Calculated properties

| formula | symmetry | system | functional | remark | result | expt. |
|---|---|---|---|---|---|---|
| Cd2(PO4)(OH) | P-1 | gap: HSE06, wavelength: 589, thickness: 500 | r2SCAN+rVV10 | - | theoretical Kane energy at the minimum direct band gap 0.00 eV | - |
| Mg3PdGe4O12 (001) | P1 | - | r2SCAN | may be polar | γ_surf 1.01 J m⁻² | - |
| ZnSeO3 | Pnma | - | HSE06 | - | theoretical band gap 5.18 eV | - |
| Nd2ZrC2Se | P63/mmc | - | r2SCAN | 4f moments left out | net spin moment 0.00 Bohr magnetons per atom | - |
| Li2CO3 | P63/mcm | - | r2SCAN | - | mass density 2.54 g/cm3; energy above the convex hull of competing phases 47 meV atom⁻¹; E_coh 5.19 eV per atom | Li2CO3 (zabuyelite, C2/c): density = 2.1 g/cm³ |
| Si(111) with mixed Br/Cl/NC termination (1/3 ML each) under +2% strain | - | - | Our DFT code (r2SCAN) | - | IP 6.63 eV; vacuum level relative to the conduction band minimum 6.01 eV | - |
| ThCr2Si2-type BaPd2As2 | I4/mmm | - | r2SCAN+rVV10 | - | mass density 7.94 g/cm3; energy above the convex hull of competing phases 25 meV atom⁻¹; E_coh 4.29 eV per atom; N(E_F) 0.42 per eV per atom | - |
| vacancy-ordered double perovskite Cs2PdBr6 | Fm-3m | - | HSE06 | - | theoretical band gap 1.48 eV | band gap = 1.6 eV |
| ZrTiO2 | P-6 | (11-20) surface | r2SCAN | - | γ_surf 1.77 J m⁻² | - |
| Ga2TeS2 | I41md | - | r2SCAN+rVV10 | - | cell volume per atom 25.4 A^3/atom | - |
| chalcopyrite-type BeSiP2 | - | - | r2SCAN+rVV10 | - | mass density 2.48 g/cm3; energy above the convex hull of competing phases -153 meV atom⁻¹; E_coh 4.40 eV per atom | - |
| Cs2BeGeO4 | F-43m | - | r2SCAN | - | ΔH_f -2.09 eV per atom | - |
| KTh2C2Te2 (001) | C2/m | another cut | r2SCAN+rVV10 | - | γ_surf 0.87 J m⁻² | - |
| BiCuO2 | R-3m | - | r2SCAN | - | cell volume per atom 17.2 A^3/atom | - |
| NdRuSi3 | I4mm | - | r2SCAN | 4f moments left out | net spin moment 0.00 Bohr magnetons per atom | - |
| Nd3CuAl5 | P-3m1 | - | r2SCAN | - | cell volume per atom 20.8 A^3/atom | - |
| LiCuTa2O6 | R3 | - | r2SCAN | - | net spin moment 0.00 Bohr magnetons per atom | - |
| LaH2 | P-3m1 | - | r2SCAN+rVV10 | - | ΔH_f -0.40 eV per atom | LaH2 (Fm-3m): formation enthalpy = -49.6 kcal/mol, or -0.717 eV/atom (dissociation pressure) |
| TiAl3-type HfGa3 | - | - | r2SCAN | - | shear elastic modulus 83 GPa; Young's modulus (Y) 200 GPa | - |
| Ac2RuPtGe2 | Imm2 | (011) surface | r2SCAN | - | γ_surf 1.17 J m⁻² | - |
| Rb2LaBrF4 | P4/mmm | - | PBEsol ΔSCF, scaled to measurement | - | E_abs(Ce³⁺, lowest 4f→5d) 4.08 eV; E_em(Ce³⁺, 5d → 4f) 3.95 eV | - |
| RbBe2F5 | P4132 | - | r2SCAN | - | ΔH_f -3.42 eV per atom | - |
| Ge, doped with 10^15.4 cm⁻³ Ga, grown at 700 °C | - | - | VASP (PBEsol with hybrid band edges) | in holes, at the solubility limit | log₁₀ of the upper limit on doping in cm⁻³ 20.49 | - |
| Na4Th3Te8 | R-3m | - | r2SCAN+rVV10 | - | cell volume per atom 34.5 A^3/atom | - |